## VHfZrNbO8 [#82], under 1.5 GPa
HSEsol results
maximum local spin moment: 1.848 Bohr magnetons

## RuAg [#187]
WC results
remark: doubtful
maximum local spin moment: 0.482 Bohr magnetons

## Cr2O3 [R-3c], +0.75% uniaxial strain along [11-20]
GGA-PBEsol results
maximum local spin moment: 2.116 Bohr magnetons
strain energy Es: 0.304 meV/atom
applied uniaxial stress (σ > 0 for tension): 1.449 GPa
observed: unstrained Cr2O3 (corundum, R-3c): ordered moment 2.76 μB (for Cr)

## vanadium disulfide, sheet, in-plane εxx = εyy = +3%
GGA-PBE results
maximum local spin moment: 0.944 Bohr magnetons
strain energy Es: 19.55 meV/atom
mean normal membrane stress (tension positive): 3.505 N/m

## Tl2Mn2O3 [#96]
r²SCAN results
maximum local spin moment: 4.370 Bohr magnetons

## EuCu9Zn2 [#194]
PBE+U results
maximum local spin moment: 6.710 Bohr magnetons

## MgNiCr3O8 [#4]
r²SCAN results
maximum local spin moment: 2.320 Bohr magnetons

## clinopyroxene cobalt metagermanate, ferromagnetic order
DFT-LDA results
maximum local spin moment: 2.580 Bohr magnetons
observed: CoGeO3 (C2/c): ordered moment 2.86 μB (single crystal, for Co, 3 K, single-crystal neutron diffraction)

## LiCrPBr [#156], (0001)-plane biaxial strain: +3%
GGA-PBE results
maximum local spin moment: 2.801 Bohr magnetons

## EuGe2Si4C8 [Imm2]
PBE+U results
maximum local spin moment: 6.690 Bohr magnetons

## GdN [Fm-3m], +1% biaxial strain in the (110) plane
PBEsol+D3 results
maximum local spin moment: 7.140 Bohr magnetons
observed: GdN (Fm-3m): ordered moment 7 μB (film, 79.4 nm, for Gd, SQUID saturation magnetisation)

## NdGeSi [#74], (001)-plane biaxial strain: -4.5%
GGA-PBE results
maximum local spin moment: 3.053 Bohr magnetons
mean in-plane normal stress in the tension-positive convention: -3.813 GPa

## iron monotelluride [#216]
HSE results
remark: not the ground state
maximum local spin moment: 3.251 Bohr magnetons
observed: FeTe (P4/nmm): ordered moment 2 μB (for Fe, approximate value, slight excess Fe, neutron diffraction)

## vanadium monotelluride [#63]
WC results
remark: doubtful: it relaxed to a cell whose proportions differ from the given one's by over 8%
maximum local spin moment: 2.301 Bohr magnetons

## CaMnTe2 [C2/m]
revPBE results
maximum local spin moment: 4.176 Bohr magnetons
harmonic average of the effective mass of holes over crystal directions: 0.397 m_0

## CsAgMnO3 [Cmcm]
r²SCAN results
maximum local spin moment: 2.830 Bohr magnetons

## γ-nickel(II) orthosilicate, ferromagnetic order
HSE results
maximum local spin moment: 1.719 Bohr magnetons
observed: Ni2SiO4 (Pnma): ordered moment 2.03 μB (for Ni, 2 K, neutron powder diffraction)

## YV4Al8 [#139]
GGA-PBE results
maximum local spin moment: 0.000 Bohr magnetons

## spinel cobalt rhodite, (001)-plane biaxial strain: -1%
mBJ results
maximum local spin moment: 2.740 Bohr magnetons
observed: unstrained CoRh2O4 (cubic spinel, Fd-3m): ordered moment 3.11 μB (for Co, 4 K, neutron powder diffraction)

## Cu2Sc3GaO8 [#166], +3% biaxial (11-20) strain at constant perpendicular cell length
HSE results
maximum local spin moment: 0.800 Bohr magnetons

## MnAl2F9 [#63]
r²SCAN results
maximum local spin moment: 3.770 Bohr magnetons

## Mn3S2Se [#119], ferromagnetic order
DFT-LDA results
maximum local spin moment: 3.977 Bohr magnetons

## LiCaCoF6 [#9]
PBE+U results
maximum local spin moment: 3.280 Bohr magnetons

## MnZnTe2 [#8], (010)-plane biaxial strain: +1.5%
rev-vdW-DF2+U results
maximum local spin moment: 4.537 Bohr magnetons

## NaCrTe2 [#166]
revPBE results
maximum local spin moment: 2.914 Bohr magnetons

## β-cupric pyrophosphate [#12]
HSE results
maximum local spin moment: 0.794 Bohr magnetons

## KScV2F10 [#51]
r²SCAN results
maximum local spin moment: 1.860 Bohr magnetons

## NaLa4MnO8 [#65]
PBE+U results
maximum local spin moment: 3.720 Bohr magnetons

## VAlSe3 [R32]
GGA-PBEsol results
remark: doubtful
maximum local spin moment: 1.734 Bohr magnetons

## manganese dioxide [#102]
PBE0 results
maximum local spin moment: 2.533 Bohr magnetons
observed: MnO2 (rutile, P42/mnm): ordered moment 2.34 μB (for Mn, neutron scattering)

## Li3FeP2O8 [#11]
r²SCAN results
maximum local spin moment: 4.170 Bohr magnetons

## Pb2FeTeO6 [#225]
GGA-PBE results
maximum local spin moment: 3.653 Bohr magnetons